DFT results

BEEF-vdW run on CrPt6Cu in Fm-3m, neutral Cr_Cu defect, supercell size: 32 atoms, reference: pure elements finished: defect formation energy = -0.7 eV
GAM run on SrAu4ZnIn, slab model of the (100) surface, with a thickness of about 7 Å finished: calculated band gap = 0.0 eV
r2SCAN+rVV10 run on TlNbOBr4 in C2, ultrathin sheet, 2-layer slab finished: conduction-band effective mass = 0.63 m_0
r2SCAN+D3(BJ) run on Hf4S4SeTe3 in P3m1 finished: unit-cell parameter a = 3.752 angstrom, c = 25.22 angstrom
GAM run on VNi2Ga in P4/mmm finished: DOS within ~0.2 eV of E_F = 0.991 states/eV per atom, average Fermi velocity = 3.075 10⁵ m/s
HSE12s run on Cs2PtH4 in P4_2/mnm, (1 0 0) surface plane, 12.2-Å-thick slab finished: calculated band gap = 4.0 eV
DFT-HSE06 run on Cd5Se3Te2 in Cm, S_Te defect (site 1 of 2), substituted fraction x = 1/6 finished: calculated largest spacing between adjacent energy levels near the Fermi level = 0.988 eV, calculated energy of the lowest unoccupied state relative to the highest occupied state = 0.988 eV; vs experimental value: CdSe0.6Te0.4 (hexagonal, P63mc): band gap = 1.55 eV (film, optical absorption)
DFT-r2SCAN run on BaSrPt4GeSb3 in I212121 finished: DOS within ~0.4 eV of E_F = 0.455 states/eV per atom
r2SCAN+SOC run on Hf2TaMoSi2 in Pmn2_1, (1 0 0) surface plane, 7.0-Å-thick slab finished: DOS within ~0.2 eV of E_F = 0.584 states/eV per atom
DFT-PBEsol run on Ga5N3SeS2 in Pmm2 finished: reflectance R at λ = 589 nm = 24.27 %, n at 589 nm = 2.923, extinction coefficient κ (λ = 589 nm) = 0.218, n at 193 nm = 2.309, extinction coefficient κ (λ = 193 nm) = 2.151
DFT-r2SCAN run on Fe3Pt in Pm-3n, Ni_Pt defect, substituted fraction x = 1/8 finished: DOS within ~0.4 eV of E_F = 0.526 states/eV per atom, electron spin polarization in an energy window around E_F = -51.68 %, total magnetization of the cell = 72.86 μ_B, largest local magnetic moment (spin contribution) = 2.950 μ_B
DFT-PBEsol run on beta-Tm2Si2O7 (remark: not the ground state) finished: unit-cell parameter a = 6.756 angstrom, b lattice parameter = 8.979 angstrom, c = 4.724 angstrom, D_calc = 5.999 g/cm^3, average nearest-neighbour interatomic distance = 1.742 angstrom, conventional unit-cell parameter β = 102.2 degrees; vs experimental value: a = 6.821, b = 8.906, c = 4.694 Å (single crystal, 293 K, single-crystal X-ray diffraction, on the paper's own axes), density = 5.82 g/cm³ (type C (monoclinic), powder, 293 K, pycnometer)